When SnSrSSe (Pmm2, orthorhombic) is calculated with DFT (LDA), the E$_{form}$ is -1.33 eV per atom.

We ran SevenNet-0 (machine-learned potential) on OsP$_{4}$ (C222$_{1}$, orthorhombic) and found that its V/N is 15.8 A^3/atom.

When AgAsCO (P21/m) is calculated with rVV10, the V/N is 21.1 A^3/atom.

We ran N12-SX on MgHfIrGa (F-43m) and found that its calculated VBM–CBM gap is 0.00 eV.

When AgF (P6$_{3}$/mmc, hexagonal) ((0001)-plane biaxial strain: +1.2%) is calculated with MS-B86bl, the V/N is 15.2 A^3/atom. Measurements on unstrained AgF (Fm-3m) find a volume of 14.89 Å³/atom (diffraction).

When Al$_{6}$Co$_{4}$RhAg (I4/mmm, tetragonal) is calculated with DFT (LDA), the average DOS within approximately ±0.4 eV of the Fermi level is 0.451 states/eV per atom.

When Zn$_{3}$HgMg$_{2}$Te$_{6}$ (P3m1, trigonal) is calculated with MS0, the calculated lowest direct bandgap is 0.733 eV.

When SnSi$_{7}$Ge$_{2}$ (Cm, monoclinic) is calculated with HSE12, the orientationally averaged effective hole mass (harmonic average) is 0.207 m_e and the mixing energy relative to SnGe$_{9}$ and SnSi$_{9}$ in the Imm2 structure is 9.935 meV per atom.

We ran DFT (r2SCAN) on Ta2Si (P-3m1) and found that its a is 3.343 Å, its unit-cell parameter c is 5.431 Å, its crystallographic density D$_{x}$ is 12.32 g/cm3, its nearest-neighbor distance averaged over all atoms is 2.543 Å, its shortest center-to-vertex distance in the Ta coordination polyhedron is 2.543 Å and its d$_{max}$ from Ta to its first coordination shell is 2.866 Å. When Ta2Si (C16, I4/mcm) is measured, the density is 13.5 g/cm³ (calculated from lattice constants).

When PbCd3Se2Te2 (Cm) (on the lattice of PbGe3Se2Te2) is calculated with DFT (r2SCAN) (remark: without LO-TO splitting), the ω$_{max}$(Γ) is 159 cm⁻¹.

When Ga$_{2}$Ge$_{2}$O$_{7}$ (C2/m, monoclinic) is calculated with DFT (LDA), the orientationally averaged effective hole mass (harmonic average) is 1.738 m_e.

We ran MS1 on HgZnCuBSe$_{4}$ (I$\bar{4}$, tetragonal) (remark: doubtful: it includes the strain energy of another functional's geometry) and found that its E$_{form}$ is -0.27 eV per atom.

We ran DFT-PBEsol on ScNbO4 (I41/a) (remark: without LO-TO splitting) and found that its ω$_{max}$(Γ) is 776 cm⁻¹.

When Y2IrNi3 (R-3m) is calculated with rVV10, the average DOS within approximately ±0.2 eV of the Fermi level is 0.963 states/eV per atom.

When Rb2ZnCl4 (I4/mmm) (on the lattice of Rb2CdCl4) is calculated with LDA+U, the relative permittivity ε$_{r}$ (electronic contribution, averaged over directions) is 2.762, the directionally averaged long-wavelength refractive index is 1.662 and the birefringence (n$_{e}$ − n$_{o}$) is -0.061.

When CSi$_{13}$ (R3m, rhombohedral) is calculated with DFT-PBEsol, the min. optical phonon freq. at Γ (imag. as negative) is 64.25 cm⁻¹.

We ran DFT-PBEsol on MgSnPAs (I212121) and found that its orientationally averaged effective hole mass (harmonic average) is 0.196 m_e, its polycrystalline shear modulus in the Voigt-Reuss-Hill approximation is 23.62 GPa, its modulus of elasticity (Hill average) is 62.06 GPa, its isotropic Poisson ratio (VRH) is 0.314 and its isotropic aggregate V$_{P}$ is 4.690 km/s.

When Cd$_{2}$Ca$_{2}$Sr$_{2}$As$_{2}$SbP (Cm, monoclinic) is calculated with HISS+SOC, the V/N is 27.7 A^3/atom.

We ran DFT-PBEsol on Li$_{4}$AgNBr$_{2}$ (R$\bar{3}$m, rhombohedral) (keeping the NaLi$_{4}$NBr$_{2}$ lattice) (remark: without LO-TO splitting) and found that its ω$_{max}$(Γ) is 637 cm⁻¹.

We ran DFT-PBEsol on Ga$_{3}$Ni$_{3}$Ir$_{3}$MgLi$_{2}$ (Imm2, orthorhombic) and found that its bulk modulus B$_{0}$ is 171 GPa.

We ran DFT-PBEsol on RbNa2SbO4 (I-42m) (+3% biaxial strain in the (001) plane, other dimensions held) and found that its ε(0) is 7.8.

When CoBiS (Pmn21) (+0.75% biaxial strain in the (010) plane) is calculated with PBEsol+DMFT, the max. long-lived d moment (PM state) is 0.182 Bohr magnetons, the max. instantaneous d moment is 1.389 Bohr magnetons and the quasiparticle mass renormalisation is 1.441.

We ran hybrid DFT (HSE06) on TaAlPb$_{2}$O$_{6}$ (Pmm2, orthorhombic) (remark: doubtful: it includes the strain energy of another functional's geometry) and found that its E$_{form}$ is -2.27 eV per atom.

We ran AM05 on NiRhCaSi$_{2}$ (I$\bar{4}$m2, tetragonal) (+2.4% axial strain in the [110] direction) and found that its average DOS within approximately ±0.2 eV of the Fermi level is 0.578 states/eV per atom, its elastic strain energy is 3.498 meV per atom and its stress along the uniaxial loading direction (positive for tension) is 2.805 GPa.